First-principles data

crystal  space group  system  theory  remark  result  measured
Sn3Ge  P-4m2  -  r²SCAN+rVV10  -  elongation of the crystal's equilibrium form 1; flatness of the equilibrium crystal shape 1; Wulff area fraction of the main facet family 22 %; weighted surface energy of the Wulff shape 0.82 J m⁻²; formation energy of a 5 nm nanoparticle 0.237 eV/atom; sphericity Ψ of the equilibrium particle shape 0.98  -
Fe3Al2Si3  P-1  (010) surface  RPBE  on (010), next to Fe  Ea(CH4(g) dissociative adsorption, RPBE) 0.912 eV; DFT-RPBE transition state energy for dissociative chemisorption of CH4 0.91 eV  -
CuCrP2S6  C2  (001) surface  r²SCAN+rVV10  -  ionization potential (IP) 5.57 eV  -
Cu2MgSiTe3S  Cm, No. 8  -  HSE06  -  computed minimum direct band gap 1.78 eV; crystallographic density Dx 4.85 g/cm^3; energy above the lowest-energy combination of other phases 51 meV/atom  -
CaMo2O4  I-4m2  -  r²SCAN, with HSE06's ε∞  -  total (electronic + ionic) dielectric constant 15.0  -
C16 Zr2Ni  I4/mcm  (110) surface, no spin  r2SCAN  -  surface energy σ 2.01 J m⁻²  -
tetragonal Mn2Sb  P4/nmm  -  r2SCAN  -  crystallographic density Dx 6.77 g/cm^3; energy above the lowest-energy combination of other phases -1 meV/atom; energy of cohesion 3.16 eV/atom; electronic DOS g(EF) 0.51 per eV per atom  density 6.99 g/cm³ (tetragonal)
Ag2HgGeSe3S  Cm, No. 8  -  HSE06+D3  -  E_form -0.25 eV/atom  -
Ni6O7  P-1, No. 2  (1 0 4) surface plane  r2SCAN  -  DFT-r2SCAN COOH adsorption energy -0.59 eV; DFT-r2SCAN HCOO adsorption energy -0.93 eV; ΔEad(COOH) − ΔEad(HCOO) from DFT with r²SCAN 0.34 eV  -
BiMg2O2(AsO4)  Cmcm, No. 63  -  HSE06  -  computed minimum direct band gap 4.87 eV  -
Ba4Sb2O  I4mm, No. 107  -  HSE06  -  E_form -1.68 eV/atom  -
stannite Ag2ZnSiSe4  -  -  r²SCAN+rVV10  -  crystallographic density Dx 5.46 g/cm^3; energy above the lowest-energy combination of other phases 47 meV/atom; energy of cohesion 3.37 eV/atom  -
La3Ga5O12  Ia-3d, No. 230  -  PBEsol  -  crystallographic density Dx 6.32 g/cm^3; energy above the lowest-energy combination of other phases -4 meV/atom  -
Cs2SiP2  Ibam, No. 72  -  r2SCAN  -  E_form -0.62 eV/atom  -
Ni3RuSi4  Pm, No. 6  -  r2SCAN  -  crystallographic density Dx 6.57 g/cm^3; energy above the lowest-energy combination of other phases 6 meV/atom; energy of cohesion 5.38 eV/atom; electronic DOS g(EF) 0.20 per eV per atom  -
BiCu8Ga7O16  P1, No. 1  (1 1 1) surface plane  r2SCAN  may be polar  surface energy σ 0.79 J m⁻²  -
Y7Rh2Te2  Imm2, No. 44  -  r2SCAN  -  shear modulus G 29 GPa; Young's modulus 76 GPa  -
Ba2PO3N  Pnma, No. 62  -  r2SCAN  -  net magnetization 0.00 μ_B/atom  -
CaLa2C  P-3m1, No. 164  -  r2SCAN  -  crystallographic density Dx 4.31 g/cm^3; energy of cohesion 4.54 eV/atom  -
TcGa31Sb8As24  R3m, No. 160  -  HSE06  -  computed band gap 0.95 eV  -
Cd2MnO4  Pbam, No. 55  -  r²SCAN+rVV10  -  net magnetization 0.00 μ_B/atom  -
Ca5Au4  P21/c, No. 14  -  r2SCAN  -  crystallographic density Dx 6.96 g/cm^3; energy above the lowest-energy combination of other phases -1 meV/atom; energy of cohesion 3.47 eV/atom; electronic DOS g(EF) 0.50 per eV per atom  -
In2AsSe  P4/mmm  -  PBEsol  -  shear modulus G 37 GPa; Young's modulus 93 GPa  -
Rb3GeSe3  C2/c, No. 15  -  r2SCAN  -  electronic dielectric permittivity εel (r2SCAN meta-GGA) 4.15  -
La3Ta2N6  I4/mmm  -  r2SCAN  -  net magnetization 0.00 μ_B/atom  -
AgCuZnSnTe4  I-4  -  HSE06  -  computed minimum direct band gap 0.44 eV  -
CaIrSn  Pnma, No. 62  -  r2SCAN  -  volume 21.9 A^3/atom  -
Pb4SnSe5  R-3m, No. 166  -  r²SCAN+rVV10  -  net magnetization 0.00 μ_B/atom  -
O3-NaRhO2  R-3m, No. 166  -  HSE06  -  computed minimum direct band gap 3.34 eV; computed fundamental gap including spin–orbit effects 3.23 eV  band gap 1.8 eV (298 K, UV-vis diffuse reflectance)
Sc2SnO  Pnma, No. 62  -  r²SCAN+rVV10  -  crystallographic density Dx 4.84 g/cm^3; energy above the lowest-energy combination of other phases 97 meV/atom; energy of cohesion 5.67 eV/atom; electronic DOS g(EF) 0.42 per eV per atom  -
kesterite-type Cu2ZnSnS4  -  -  r²SCAN+rVV10  -  crystallographic density Dx 4.66 g/cm^3; energy above the lowest-energy combination of other phases 4 meV/atom; energy of cohesion 3.79 eV/atom  density 4.6 g/cm³ (tetragonal)
AgAu5Ge  P4/mmm, No. 123  (1 1 2) surface plane  r2SCAN  -  workfunction 4.99 eV  -